First-principles data

| Crystal | Symmetry | Case | Theory | Remark | Result | measured |
|---|---|---|---|---|---|---|
| zinc telluride (ZnTe) | - | - | CHGNet 0.3.0 (machine-learned potential) | - | volume per atom 29.7 Å3/atom | volume 28.22 Å³/atom (diffraction) |
| WMo2ReS8 | Pmm2 | neutral W_i defect, 24-atom simulation cell | PBE+D3(BJ) | doubtful: the cells may differ in a second way, such as a distortion that only some of them made, so their differences needn't come from the stated change | maximum atomic displacement in the host lattice 1.980 Å | - |